{"formula": "h-BN", "case": "ε_[0001] = +1%, uniaxial", "experiment": "BN (hexagonal layered, P63/mmc): smallest direct gap = 6.36 eV (film, 300 K, photocurrent excitation spectroscopy)", "xc": "non-SCC DFTB+LJ (tight binding)", "computed smallest direct gap [eV]": 3.442}
{"formula": "ZrN (zirconium nitride)", "sg": "No. 194", "case": "biaxial ε_∥ = +1.6%, (0001) plane", "experiment": "unstrained ZrN (Fm-3m): volume = 11.99 Å³/atom (diffraction)", "xc": "PBEsol", "volume [Å³/atom]": 12.1}
{"formula": "Nb2TiN3", "sg": "P2/m", "xc": "PBE", "computed band gap [eV]": 0.00}
{"formula": "Ba2CaWS6 (barium calcium tungsten sulfide)", "sg": "No. 87", "case": "biaxial ε_∥ = +3%, (100) plane", "xc": "vdW-DF2", "volume [Å³/atom]": 27.9}
{"formula": "CrW2CN2", "sg": "No. 38", "xc": "LDA", "formation energy [eV/atom]": -0.65}
{"formula": "WMo2ReS8 (tungsten molybdenum rhenium sulfide)", "sg": "No. 44", "xc": "optB88-vdW", "density of states within about 0.4 eV of the Fermi level [states/eV per atom]": 0.252}
{"formula": "GaIn2AsSb2", "sg": "No. 156", "xc": "PBE", "volume [Å³/atom]": 32.1}
{"formula": "Co3ZnC (cobalt zinc carbide)", "sg": "No. 221", "xc": "PBEsol", "volume [Å³/atom]": 10.1}
{"formula": "TmFe4P2 (thulium iron phosphide)", "sg": "No. 136", "xc": "PBE", "volume [Å³/atom]": 12.5}
{"formula": "Al4AsSb3", "sg": "No. 8", "case": "biaxial ε_∥ = +1.5%, (010) plane", "xc": "GLLB-SC", "hole mass (harmonic mean over directions) [m_e]": 0.224}
{"formula": "CsKPdBr4 (cesium potassium palladium bromide)", "sg": "No. 47", "case": "under +6.75% shear between [100] and [010]", "xc": "PBE", "energy relative to the unstrained cell [meV/atom]": 1.971, "shear stress [GPa]": 0.234}
{"formula": "WSSe", "sg": "No. 164", "xc": "GFN1-xTB (tight binding)", "volume [Å³/atom]": 17.9}
{"formula": "Mn2SeTe", "sg": "No. 160", "xc": "PBEsol", "remark": "not the ground state", "mean Fermi velocity [10⁵ m/s]": 1.725, "largest spin moment on one atom [μB]": 4.367}
{"formula": "Si2N2O", "sg": "No. 36", "experiment": "volume = 11.70 Å³/atom (diffraction)", "xc": "SevenNet-l3i5+D3(BJ) (machine-learned potential)", "volume [Å³/atom]": 11.9}
{"formula": "wurtzite GaN", "sg": "P63mc", "case": "at 9 GPa", "xc": "PBE", "change in volume [%]": -4.640}
{"formula": "intermetallic Fe3Co2Pd7", "sg": "No. 115", "xc": "MACE-MPA-0 (machine-learned potential)", "elastic constant C44 [GPa]": 108.5, "Poisson's ratio (Hill average)": 0.304, "longitudinal speed of sound in a polycrystal [km/s]": 5.279, "transverse speed of sound in a polycrystal [km/s]": 2.804, "elastic Debye temperature [K]": 386.0}
{"formula": "Ru4GeSi3", "sg": "R3", "xc": "PBEsol", "bulk modulus [GPa]": 222}
{"formula": "MgC6 (magnesium carbide)", "sg": "No. 191", "xc": "PBE", "density of states within about 0.2 eV of the Fermi level [states/eV per atom]": 0.086}
{"formula": "CdHgSn2S4", "sg": "P3m1", "xc": "optB88-vdW", "formation energy [eV/atom]": -0.47}
{"formula": "L12 ScIn3", "case": "ε_[111] = -3.6%, uniaxial", "experiment": "unstrained ScIn3 (Pm-3m): volume = 22.18 Å³/atom (diffraction)", "xc": "r2SCAN", "volume [Å³/atom]": 22.3}
{"formula": "InGa2AlP4 (indium gallium aluminum phosphide)", "sg": "No. 8", "case": "under 1.5 GPa", "xc": "PBEsol", "volume [Å³/atom]": 21.0}
{"formula": "AgBiSe2 (silver bismuth selenide)", "sg": "No. 123", "experiment": "AgBiSe2 (P-3m1): formation enthalpy = -94.1 kJ/mol (298 K, EMF)", "xc": "revPBE+D3(BJ)", "formation energy [eV/atom]": -0.17}
{"formula": "MgHgS2 (magnesium mercury sulfide)", "sg": "No. 115", "xc": "PBEsol+D3(BJ)", "volume [Å³/atom]": 23.3}
{"formula": "CaCdAsI", "sg": "Pmm2", "case": "+2% uniaxial strain along [001]", "xc": "PBEsol", "energy relative to the unstrained cell [meV/atom]": 0.457, "uniaxial stress, positive in tension [GPa]": 0.227}